Calculated properties

In the lab, unstrained GaP (F-43m) shows a highest zone-centre phonon of 364.8 cm⁻¹ (far-infrared ellipsometry). Within DFT (PBEsol), GaP (Pa-3) (on the lattice of GaAs) (remark: without LO-TO splitting) is found to have a highest optical phonon frequency at Γ of 319 cm⁻¹.
hafnium monosilicide (Pnma, no. 62) (same cell size and shape as TiSi) was studied in PET-OMAD-S (machine-learned potential) (remark: without LO-TO splitting), where its highest optical phonon frequency at Γ equals 516 cm⁻¹.
Within PET-OMAD-S (machine-learned potential), hafnium titanate (I-4m2, no. 119) (uniaxial strain ε = +1% along [001]) (remark: without LO-TO splitting) is found to have a highest optical phonon frequency at Γ of 676 cm⁻¹.
Within DFT (PBE), NaNbS2 (P63/mmc, no. 194) (-1.5% biaxial strain parallel to (0001)) (remark: without LO-TO splitting) is found to have a highest optical phonon frequency at Γ of 415 cm⁻¹.
Within PET-MAD-S 1.6+D3(BJ) (machine-learned potential), Ba2ZrTiO6 (Amm2, no. 38) (+2% (100) biaxial strain, out-of-plane dimension fixed) (remark: without LO-TO splitting) is found to have a highest optical phonon frequency at Γ of 699 cm⁻¹.
Within DFT (PBE), TaW (Cmme, no. 67) (remark: without LO-TO splitting) is found to have a highest optical phonon frequency at Γ of 193 cm⁻¹.
Within DFT (PBEsol), LaAuAl3 (I4mm, no. 107) (at 6 GPa) (remark: without LO-TO splitting) is found to have a highest optical phonon frequency at Γ of 382 cm⁻¹.
Within DFT (PBE), GaAlPSb (Pmm2, no. 25) (remark: without LO-TO splitting) is found to have a highest optical phonon frequency at Γ of 379 cm⁻¹.
Heusler Rh2CuSn (Fm-3m) (+3.6% biaxial strain in the (001) plane, other dimensions held) was studied in DFT (PBE) (remark: without LO-TO splitting), where its highest optical phonon frequency at Γ equals 169 cm⁻¹.
Within GFN1-xTB (tight binding), Ti2S3Se (P3m1, no. 156) (remark: doubtful: it relaxed to a cell whose proportions differ from the given one's by over 8%; without LO-TO splitting) is found to have a highest optical phonon frequency at Γ of 344 cm⁻¹.
NiAl2 (Fm-3m, no. 225) was studied in MACE-MPA-0 (machine-learned potential) (remark: without LO-TO splitting), where its highest optical phonon frequency at Γ equals 302 cm⁻¹.
An ultrathin sheet of WMoSe4 (+1% equibiaxial in-plane strain) was studied in MACE-MPA-0 (machine-learned potential) (remark: without LO-TO splitting), where its highest optical phonon frequency at Γ equals 314 cm⁻¹.
Zn6SeSTe4 (P3) was studied in SevenNet-l3i5 (machine-learned potential) (remark: without LO-TO splitting), where its highest optical phonon frequency at Γ equals 277 cm⁻¹.
Within MACE-MPA-0 (machine-learned potential), B2 MgY (remark: without LO-TO splitting) is found to have a highest optical phonon frequency at Γ of 209 cm⁻¹.
WCoCu (P3112, no. 151) was studied in EAM (force field) (remark: without LO-TO splitting), where its highest optical phonon frequency at Γ equals 273 cm⁻¹.
In the lab, unstrained InAs (zinc blende, F-43m) shows a highest zone-centre phonon of 218.7 cm⁻¹ (300 K, micro-Raman backscattering). indium arsenide (uniaxial strain ε = +1.5% along [111]) was studied in GFN1-xTB (tight binding) (remark: without LO-TO splitting), where its highest optical phonon frequency at Γ equals 226 cm⁻¹.